{"compound": "TaNb7AsP7", "space_group": "P2", "system": "neutral Ta-on-Nb antisite (site 1 of 5), 32-atom cell", "method": "rev-vdW-DF2", "density of states within about 0.4 eV of the Fermi energy [states/eV per atom]": 0.270}
{"compound": "delta-Pd2Al3", "space_group": "P-3m1", "method": "rev-vdW-DF2", "density of states within about 0.4 eV of the Fermi energy [states/eV per atom]": 0.242}
{"compound": "trigonal SrMn2F6", "space_group": "P-31m", "system": "(10-11) face, film 14.0 angstroms in thickness", "method": "HSE06 hybrid DFT", "theoretical energy band gap [eV]": 4.46}
{"compound": "orthorhombic KPdH", "space_group": "Cmcm", "system": "neutral point defect V_K, 36-atom simulation cell", "method": "r2SCAN meta-GGA", "theoretical maximum bandgap in the neighbourhood of the Fermi energy [eV]": 1.154, "theoretical highest occupied to lowest unoccupied eigenvalue gap [eV]": 0.000}
{"compound": "trigonal Ag8Cu", "space_group": "P-31m", "method": "SevenNet-l3i5 (machine-learned potential)", "remark": "without LO-TO splitting", "maximum zone-center phonon frequency (no LO-TO splitting) [1/cm]": 152}
{"compound": "monoclinic In5NAsPSb2", "space_group": "Pm", "method": "DFT (PBEsol)", "density of states within about 0.4 eV of the Fermi energy [states/eV per atom]": 0.128}
{"compound": "trigonal Y2H2ClI3", "space_group": "P3m1", "system": "point defect Se_Cl, 1 in every 4 substituted", "method": "r2SCAN+D3(BJ)", "remark": "doubtful: the moment doesn't fit the electron count, so bands are partly filled on this k-mesh", "total magnetic moment per cell [μ_B]": 0.889, "maximum local spin moment [μ_B]": 0.418}
{"compound": "monoclinic Al2Se5", "space_group": "C2/m", "method": "r2SCAN+D3(BJ)", "theoretical energy band gap [eV]": 1.55}
{"compound": "trigonal Ga6P5As", "space_group": "P31m", "system": "(10-10) face, film 17.4 angstroms in thickness", "method": "HSE06 hybrid DFT", "theoretical energy band gap [eV]": 2.00}
{"compound": "rhombohedral RbPt2S3", "space_group": "R-3m", "system": "point defect Co_Pt (6-fold site), 1 in every 8 substituted", "method": "DFT (PBEsol)", "a [Å]": 6.992, "unit-cell edge length c [Å]": 20.06, "average distance from the dopant site to its 6 nearest neighbors [Å]": 2.279, "relative change in volume per atom [%]": -1.729}
{"compound": "tetragonal BaZnIn3", "space_group": "I4mm", "method": "PET-OMat-S (machine-learned potential)", "formation energy [eV/atom]": -0.37}
{"compound": "8H-carborundum", "method": "r2SCAN+D3(BJ)", "theoretical maximum bandgap in the neighbourhood of the Fermi energy [eV]": 2.164, "theoretical highest occupied to lowest unoccupied eigenvalue gap [eV]": 2.164, "measured": "band gap 2.8 eV (8-layer polytype, optical)"}
{"compound": "cubic LaY3N4", "space_group": "Pm-3m", "method": "r2SCAN meta-GGA", "ΔH_mix relative to LaN (Fm-3m) and YN (Fm-3m) [meV/atom]": 78.69}
{"compound": "rhombohedral Ba2IrNiZn6", "space_group": "R-3m", "method": "vdW-DF3-opt1", "density of states within about 0.2 eV of the Fermi energy [states/eV per atom]": 0.395}
{"compound": "monoclinic Sc2BiSbTe6", "space_group": "Pm", "system": "isolated sheet, 1L", "method": "r2SCAN+D3(BJ)", "theoretical energy band gap [eV]": 1.32}
{"compound": "monoclinic Ta2V2C3", "space_group": "C2/m", "system": "(001) face, film 14.9 angstroms in thickness", "method": "HSE06 hybrid DFT", "remark": "doubtful: it includes the strain energy of another functional's geometry", "surface energy γ [J m⁻²]": 2.43}
{"compound": "rhombohedral InAl5As6", "space_group": "R3", "system": "neutral point defect V_As (site 3 of 4), 24-atom simulation cell", "method": "DFT (PBEsol)", "remark": "doubtful", "total magnetic moment per cell [μ_B]": 0.317, "maximum local spin moment [μ_B]": 0.020}
{"compound": "NiAs-type aluminium phosphide", "method": "r2SCAN+SOC", "density of states within about 0.4 eV of the Fermi energy [states/eV per atom]": 0.151}
{"compound": "VGeO4", "space_group": "I41md", "method": "r2SCAN meta-GGA", "formation energy [eV/atom]": -2.22}
{"compound": "Sc3ZrSb2", "space_group": "P-4m2", "system": "neutral Zr-on-Sc antisite (5-fold site), 24-atom cell, from the pure elements", "method": "DFT (PBEsol)", "formation enthalpy [eV]": 0.40}
{"compound": "trigonal Mg3Cu2Zn2P4", "space_group": "P-3m1", "system": "point defect Al_Zn, 1 in every 8 substituted", "method": "r2SCAN meta-GGA", "density of states within about 0.4 eV of the Fermi energy [states/eV per atom]": 0.124}
{"compound": "tetragonal Ni9Ge2As", "space_group": "P4/mmm", "system": "neutral point defect Ge_Ni (site 4 of 4), 48-atom simulation cell", "method": "r2SCAN meta-GGA", "density of states within about 0.4 eV of the Fermi energy [states/eV per atom]": 0.676}
{"compound": "PdCuSn2", "space_group": "P-3m1", "system": "neutral Sn-on-Pd antisite, 36-atom cell, from the pure elements", "method": "HSE06 hybrid DFT", "remark": "doubtful: it includes the strain energy of another functional's geometry", "formation enthalpy [eV]": 2.22}
{"compound": "6R-TaSe2", "space_group": "R3m", "system": "Si substituting for Se (site 3 of 4), 1 in 16", "method": "PET-MAD-S 1.6 (machine-learned potential)", "remark": "doubtful: it includes the strain energy of another functional's geometry", "substitutional energy [eV]": 2.79}